Calculated properties

r2SCAN meta-GGA gives CrAl$_{3}$ (#221) an average volume per atom of 15 A^3/atom.

r2SCAN meta-GGA predicts that BaPtGe (#198) has an average volume per atom of 26 A^3/atom. Experimentally, it has a volume of 25.59 Å³/atom (diffraction).

r2SCAN meta-GGA predicts that LuNiO$_{3}$ (lutetium nickelate) (#62) has an average volume per atom of 10 A^3/atom. As measured, LuNiO3 (P21/c) has a volume of 10.31 Å³/atom (diffraction).

r2SCAN+U predicts that LiGdCu$_{6}$O$_{8}$ (#10) has an average volume per atom of 10 A^3/atom.

r2SCAN+rVV10 gives Y$_{5}$Te$_{7}$ (#12) an average volume per atom of 32 A^3/atom.

r2SCAN meta-GGA gives KAsO3 (P-1) an average volume per atom of 18 A^3/atom. In experiments on KAsO3 (P21/c), the volume is 17.39 Å³/atom (300 K, diffraction).

HSE06 hybrid DFT gives Zr3SnO8 (I-42m) an average volume per atom of 11 A^3/atom.

r2SCAN meta-GGA gives BaCdSbF (#129) an average volume per atom of 26 A^3/atom. Experimentally, it has a volume of 25.53 Å³/atom (200 K, diffraction).

r2SCAN meta-GGA gives spinel mercury thioindate an average volume per atom of 23 A^3/atom. Experiment gives it a volume of 22.57 Å³/atom (diffraction).

r2SCAN meta-GGA predicts that FeNi$_{2}$B (#62) has an average volume per atom of 10 A^3/atom.

r2SCAN+rVV10 predicts that SnSb$_{3}$ (#229) has an average volume per atom of 29 A^3/atom.

r2SCAN meta-GGA gives SmCrB4 (Pbam) an average volume per atom of 10 A^3/atom.

r2SCAN meta-GGA predicts that Lu$_{2}$Co$_{3}$Al (#166) has an average volume per atom of 16 A^3/atom.

HSE06 hybrid DFT gives Li$_{2}$CdGeO$_{4}$ (#31) an average volume per atom of 12 A^3/atom. Measurements on it find a volume of 11.65 Å³/atom (diffraction).

r2SCAN meta-GGA predicts that OsGa$_{3}$ (#136) has an average volume per atom of 18 A^3/atom.

HSE06 hybrid DFT predicts that Mg$_{2}$Ge$_{3}$O$_{8}$ (#186) has an average volume per atom of 10 A^3/atom.

r2SCAN+rVV10 predicts that Cu2GaAlTe4 (I-4) has an average volume per atom of 27 A^3/atom.

r2SCAN meta-GGA gives Zr5Au3 (P4/mmm) an average volume per atom of 21 A^3/atom.

r2SCAN meta-GGA gives Ta$_{2}$Si (ditantalum silicide) (#62) an average volume per atom of 16 A^3/atom.

r2SCAN+rVV10 predicts that BaIn$_{2}$As$_{2}$ (#194) has an average volume per atom of 30 A^3/atom.

r2SCAN+rVV10 predicts that AgTe$_{5}$ (#2) has an average volume per atom of 30 A^3/atom.

rev-vdW-DF2 predicts that Pb$_{2}$Se$_{3}$ (#164) has an average volume per atom of 28 A^3/atom.

r2SCANh predicts that IrVO$_{5}$ (#15) has an average volume per atom of 13 A^3/atom.

r2SCAN meta-GGA predicts that Gd$_{2}$Si$_{2}$O$_{7}$ (gadolinium disilicate) (#14) has an average volume per atom of 12 A^3/atom. Experimentally, Gd2Si2O7 (P-1) has a volume of 12.29 Å³/atom (diffraction).

r2SCAN meta-GGA predicts that Ta6SiC3 (P21/m) has an average volume per atom of 14 A^3/atom.

r2SCAN meta-GGA gives Ba$_{4}$RuO$_{6}$ (#167) an average volume per atom of 17 A^3/atom.

r2SCAN+rVV10 predicts that Ba$_{8}$CuIn$_{2}$ (#12) has an average volume per atom of 43 A^3/atom.

r2SCAN meta-GGA predicts that Tm2Te3 (Fddd) has an average volume per atom of 34 A^3/atom.

DFT (PBEsol) gives Mn3ZnN (Pm-3m) an average volume per atom of 11 A^3/atom. When it is measured, the volume is 11.88 Å³/atom (diffraction).

r2SCAN meta-GGA gives half-Heusler FeTiTe an average volume per atom of 17 A^3/atom.

r2SCAN meta-GGA predicts that NaAg$_{3}$Al$_{2}$ (#191) has an average volume per atom of 19 A^3/atom.

DFT (PBEsol) predicts that LaB2C2 (P4/mbm) has an average volume per atom of 11 A^3/atom. In the lab, LaB2C2 (P4/mbm) shows a volume of 11.55 Å³/atom (diffraction).